First-principles data

HSE06 run on Ba3Sr4O7 [Immm] finished: calculated band gap = 3.84 eV
HSE06 run on AgNb3O8 [Ibam] finished: calculated band gap = 3.04 eV
PBEsol run on Mn2Fe3Al4 [P-3m1] finished: calculated band gap = 0.00 eV
HSEsol run on CdZn4Se5 [I-4m2] finished: calculated band gap = 2.05 eV; vs expt.: Cd0.2Zn0.8Se (alloy, zincblende, F-43m): band gap = 2.37 eV (film, 300 K, spectroscopic ellipsometry)
r2SCAN+rVV10 run on ordered Hg0.5Zn0.5S [P-4m2] finished: calculated band gap = 0.90 eV
DD-r2SCANH with spin-orbit coupling run on Mg2ZnS3 [Cmc2_1] finished: calculated band gap = 5.18 eV
DD-r2SCANH with spin-orbit coupling run on GaV3O9 [C2/c] finished: calculated band gap = 5.08 eV
DD-r2SCANH with spin-orbit coupling run on Cs3AgSe2 [R-3c] finished: calculated band gap = 3.74 eV
DD-r2SCANH with spin-orbit coupling run on Pb15TiO17 [Pmm2] finished: calculated band gap = 2.35 eV
HSE06 run on SrCaCoN2 [C2/m] finished: calculated band gap = 1.81 eV
DD-RSH-CAM with spin-orbit coupling run on SrY2F8 [C2/m] finished: calculated band gap = 13.05 eV
HSE06 run on Rb3MnF7 [P4/mbm] finished: calculated band gap = 4.38 eV
HSE06 run on SrTiSi2O7 [Cmcm] finished: calculated band gap = 5.75 eV
HSE06 run on ScIn3O6 [R3] finished: calculated band gap = 3.75 eV
r2SCANh run on Sr4Nb2O9 [P63/m] finished: calculated band gap = 5.26 eV
HSE06 run on CaMg2As2 [P-3m1] finished: calculated band gap = 1.89 eV
r2SCAN+rVV10 run on Na3Sn4S8 [C2/m] finished: calculated band gap = 0.00 eV
r2SCAN+U run on LiNbO3-type FeScO3 finished: calculated band gap = 2.97 eV
G0W0@HSE06 with spin-orbit coupling run on CaCdO2 [Pmma], start: HSE06 finished: calculated band gap = 3.01 eV; vs expt.: Cd0.5Ca0.5O (alloy, Fm-3m): optical gap = 2.83 eV
r2SCAN run on BaLa2PtO5 [P4/mbm] finished: calculated band gap = 2.71 eV
DD-r2SCANH with spin-orbit coupling run on LaOSe [Cmce] finished: calculated band gap = 1.71 eV
r2SCAN+U run on MnFeSiO4 [Pnma] finished: calculated band gap = 2.43 eV
HSE06 run on Nd3NTe3 [Pnma] (remark: 4f levels left out) finished: calculated band gap = 1.15 eV
DD-r2SCANH with spin-orbit coupling run on VSbO4 (vanadium antimonate) [I4_1/amd] finished: calculated band gap = 2.37 eV